Computed values

## AsGa5PSb3 [Imm2], in the unit cell of Al5PAsSb3
HSE06 hybrid DFT results
calculated minimum vertical band gap: 0.816 eV

## Ga2PoS4 [I4/m], +1.2% equibiaxial strain in (001)
RS-DDH results
calculated minimum vertical band gap: 2.952 eV

## KLuO2 [P63/mmc], shear strain of +4.5% between the [1-100] and [11-20] directions
B3PW91 results
calculated minimum vertical band gap: 5.600 eV

## HgMg4O5 [I4/m]
TPSSh results
calculated minimum vertical band gap: 2.934 eV

## AlGaSb2 [P3m1]
GLLB-SC results
calculated minimum vertical band gap: 0.462 eV

## Bi2SeTe2 [Immm]
HSE06 hybrid DFT results
calculated minimum vertical band gap: 0.621 eV
experiment: Bi2SeTe2 (R-3m): band gap 0.3 eV

## Pb2HfSnO6 [Imm2], on the lattice of Pb2HfTiO6
RS-DDH+SOC results
calculated minimum vertical band gap: 2.961 eV

## YVO4 [P2/c], on the lattice of InVO4
HLE17 results
calculated minimum vertical band gap: 2.281 eV
experiment: YVO4 (I41/amd): optical gap 3.78 eV (at an unstated temperature, by optical absorption, on a single crystal)

## CdK2Te4Th [P2/m]
HSE06 hybrid DFT results
calculated minimum vertical band gap: 1.744 eV

## polar orthorhombic zirconium oxide
AM05 results
calculated minimum vertical band gap: 3.950 eV
experiment: ZrO2 (monoclinic, P21/c): smallest direct gap 5.3 eV (electron energy loss spectroscopy)

## Cs3Bi2Br9 (caesium bismuth bromide) [P-3m1], -1.5% equibiaxial strain in (0001)
GW (G0W0 from r²SCAN) results
calculated minimum vertical band gap: 4.232 eV
experiment: unstrained Cs3Bi2Br9 (P-3m1): band gap 2.5 eV

## BeCdGeOS3 [P1]
DFT (PBEsol) results
calculated minimum vertical band gap: 1.918 eV